| crystal | symmetry | case | functional | remark | volume [Å³/atom] | measured |
|---|---|---|---|---|---|---|
| GeP (germanium phosphide) | P-3m1 | - | PBEsol+D3(BJ) | - | 18.5 | GeP (C2/m): volume 20.75 Å³/atom (90 K, diffraction) |
| CClF3 (chlorotrifluoromethane) | Cmc21 | P = 4.5 GPa | MACE-MPA-0+D3(BJ) (machine-learned potential) | - | 13.1 | - |
| RuGa2 | Fddd | - | PET-MAD-S 1.6 (machine-learned potential) | - | 13.9 | - |
| Ag5Li3 | P4/mmm | +0.5% biaxial strain in the (110) plane | DFT-PBEsol | - | 17.0 | - |
| Y2GaAlN4 | C2/m | uniaxially strained by -1% along [010] | DFT-HSE06 | - | 11.5 | - |
| YSc2In2N5 | R3m | - | LAK | - | 12.9 | - |
| Mn3Au5 | Cmmm | P = 6 GPa | r²SCAN+rVV10 | - | 15.9 | - |
| InB6N4As3 | Imm2 | -2.4% (010) biaxial strain | DFT-r2SCAN | - | 9.9 | - |
| FeCoAl2 | P4/mmm | - | DFT-r2SCAN | doubtful: it relaxed to a cell whose proportions differ from the given one's by over 8% | 12.0 | - |
| HgZnO2 | R-3m | -1.6% (10-10) biaxial strain | DFT-HSE06 | doubtful: a label or description may not fit the structure that was computed | 13.3 | - |
| RhPtAl2 | P4/mmm | - | PET-OMat-S (machine-learned potential) | - | 14.1 | - |
| Cu3AsS3Se | Ama2 | - | DFT-PBEsol | - | 18.6 | - |
| AuCuFe2O4 | P-6m2 | +2.4% (0001) biaxial strain | DFT-r2SCAN | - | 12.3 | - |
| hexagonal PtSn | - | - | DFT-PBEsol | - | 20.0 | volume 19.81 Å³/atom (diffraction) |
| Ga7N3As4 | R3m | P = 8 GPa | PET-OMAD-S (machine-learned potential) | - | 16.2 | - |
| Cu3P | Pm-3m | - | DFT-r2SCAN | - | 20.4 | Cu3P (P63cm): volume 12.61 Å³/atom (diffraction) |
| KTlGe2H6 | Pm | - | vdW-DF3-opt2 | - | 16.0 | - |
| stannite-type Cu2HgSnSe4 | - | +1.2% (001) biaxial strain | DFT-r2SCAN | - | 24.9 | unstrained Cu2HgSnSe4 (I-42m): volume 24.25 Å³/atom (diffraction) |
| Ni2Al | I4/mcm | - | BEEF-vdW | - | 12.5 | - |
| Lu3Co2Zn | P4/mmm | - | HISS | doubtful | 20.1 | - |
| 6R-TaSe2 | R3m | at 4.5 GPa | r²SCAN+D3(BJ) | - | 20.2 | TaSe2 (P63/mmc) at ambient pressure: volume 21.75 Å³/atom (diffraction) |
| Ti2FeAuCo2Al2 | P-4m2 | +1.5% (001) biaxial strain | SevenNet-l3i5 (machine-learned potential) | doubtful: it relaxed to a cell whose proportions differ from the given one's by over 8% | 13.5 | - |
| Zr2Ti3Ge4 | P21/c | +1.6% (001) biaxial strain | DFT-PBEsol | - | 17.1 | - |
| NpCo2 | Fd-3m | - | DFT (LDA) | - | 12.6 | volume 14.56 Å³/atom (diffraction) |
| Ti2Nb3Ru5 | P4/mmm | P = 5 GPa | DFT-HSE06 | - | 14.7 | - |
| ZrPt6Al | P4/mmm | - | DFT-r2SCAN | - | 15.5 | - |
| AgSbS2 (silver antimony sulfide) | I41/amd | - | DFT-PBEsol | - | 20.3 | AgSbS2 (C2/c): volume 23.17 Å³/atom (diffraction) |
| SrAs2Se3S | P1 | P1 order with 54% unlike pairs | DFT-PBEsol | - | 27.3 | - |
| NO2 (nitrogen dioxide) | P-1 | P = 4.5 GPa | HSE06+D3 | - | 10.8 | NO2 (P21/c) at ambient pressure: volume 13.54 Å³/atom (228 K, diffraction) |
| Zr3Pd4In2 | P-3m1 | P = 6 GPa | MACE-MPA-0 (machine-learned potential) | - | 17.9 | - |
| Eu2In6Cd | P-3m1 | - | DFT-HSE06 | - | 27.6 | - |
| In6PAs2Sb3 | P1 | - | DFT-PBEsol | doubtful: it relaxed to a cell whose proportions differ from the given one's by over 8% | 30.8 | - |